Computed values

Formula & Space group & Functional & Remark & Result & experiment \\
\hline
rhombohedral Bi2Te3 & R-3m & r2SCAN+rVV10 & - & gap slope with pressure -136 meV/GPa; theoretical gap slope with log volume 3.70 eV; theoretical least direct gap slope with log volume 3.70 eV; hydrostatic bulk modulus 27.2 GPa & pressure slope of the gap -20 meV/GPa, bulk modulus 37.4 GPa (at room temperature) \\
TcCl3 & R-3m & r2SCAN+rVV10 & - & electrons per atom (filled shells, Tc 4d) 5.4; band centre from the valence band top (filled shells, Tc 4d) -3.23 eV; electrons per atom (filled shells, Cl 3p) 5.3; band centre from the valence band top (filled shells, Cl 3p) -3.07 eV & - \\
Sn₄Ti₆Sc & R3̄m, no. 166 & DFT (r2SCAN) & - & states at the Fermi level 0.70 per eV per atom & - \\
Cd₄Rh₃Li & I4/mmm, no. 139 & DFT (r2SCAN) & - & permittivity at 633 nm (ε1) -7.3; permittivity at 633 nm (ε2) 15 & - \\
Al₅Ti₃ & I4/mmm, no. 139 & DFT (r2SCAN) & - & plasma frequency 3.74 eV; rms Fermi velocity 4.01 ×10⁵ m/s; resistivity times mean free path 15.1 ×10⁻¹⁶ Ω m²; lowest plasma frequency 2.96 eV; highest plasma frequency 4.07 eV; resistivity times mean free path along best axis 13.0 ×10⁻¹⁶ Ω m² & - \\
GaLaSrGe & Amm2, no. 38 & DFT (r2SCAN) & - & permittivity at 633 nm (ε1) 7.7; permittivity at 633 nm (ε2) 15 & - \\
CuIrFe₂ & Cmmm, no. 65 & DFT (r2SCAN) & - & plasma frequency 4.11 eV; rms Fermi velocity 4.12 ×10⁵ m/s; resistivity times mean free path 12.9 ×10⁻¹⁶ Ω m²; lowest plasma frequency 2.20 eV; highest plasma frequency 4.89 eV; resistivity times mean free path along best axis 9.44 ×10⁻¹⁶ Ω m² & - \\
CuAgO₂ & I4₁22, no. 98 & DFT (r2SCAN) & - & net magnetic moment 0.00 μB per atom & - \\
Au₃Pd₂La & P6/mmm, no. 191 & DFT (r2SCAN) & - & mean Bader charge (La) 1.74 e; mean Bader charge (Pd) -0.29 e; mean Bader charge (Au) -0.39 e & - \\
SnZn₃Rh₄ & P4/mmm, no. 123 & DFT (r2SCAN) & - & states at the Fermi level 0.30 per eV per atom & - \\
CaSi₂ & I4₁/amd, no. 141 & DFT (r2SCAN) & - & mean Bader basin volume (Ca) 13.9 Å³; mean Bader basin volume (Si) 23.8 Å³ & - \\
Al₄Ni₁₅Hf & P4/mmm, no. 123 & DFT (r2SCAN) & - & net spin moment (with spin-orbit coupling) 3.44 μB per formula unit & - \\
Pt₂B & Pnnm, no. 58 & DFT (r2SCAN) & metallic, and in good metals electrons carry most of the heat & electronic thermal conductivity by Wiedemann Franz at 300 K (PBEsol) 57 W/(m K); bulk over shear modulus 3.83; longitudinal sound speed 4.37 km/s; transverse sound speed 1.93 km/s; mean sound speed 2.17 km/s; Debye temperature 275 K; minimum lattice thermal conductivity 0.82 W/(m K) & - \\
AlVF5 & Immm & r2SCAN+U & - & effective density of valence states at 300 K 1.2e+21 per cm³; distance to the next valence band of its spin 0.06 eV & - \\
C12H19Ga & P-1 & hybrid DFT (HSE06) & - & theoretical least direct gap 4.67 eV; theoretical band gap with spin-orbit coupling 4.66 eV & - \\
La6IrPd3 & P21/c & DFT (r2SCAN) & - & states at the Fermi level per eV per atom of its element (La 5d) 1.04; states at the Fermi level per eV per atom of its element (La 4f) 0.096; states at the Fermi level per eV per atom of its element (Ir 5d) 0.12; states at the Fermi level per eV per atom of its element (Pd 4d) 0.089 & - \\